UTeO5 (Pbcm): calculated and measured properties

Volume
- calculated, r²SCAN+rVV10: 13.9 Å³/atom
- measured: 15.30 Å³/atom (diffraction)

Density
- calculated, r²SCAN+rVV10: 7.61 g/cm³
- measured: 6.916 g/cm³ (schmitterite, X-ray density from cell)
- measured: 6.878 g/cm³ (schmitterite)

Formation energy
- calculated, r²SCAN+rVV10: -2.39 eV/atom
- measured: -1605 kJ/mol, or -2.377 eV/atom (formation enthalpy, 298.15 K, National Bureau of Standards evaluation of thermochemical measurements)